formula  symmetry  system  measured  functional  calculated energy gap [eV]
orthorhombic MoTiGe  Pmm2  same cell size and shape as TiNbGe  -  HSE06  0.00
C-type lutetium pyrosilicate  -  -  optical gap 7.15 eV (10 K, exciton peak in synchrotron VUV luminescence excitation)  AM05  4.80
monoclinic SnCaNa2STe3  Cm  ε_biax = +2% in the (100) plane  -  B3LYP  2.11
tetragonal YCaSb  P4/nmm  same cell size and shape as CaScSb  -  HSE06  0.00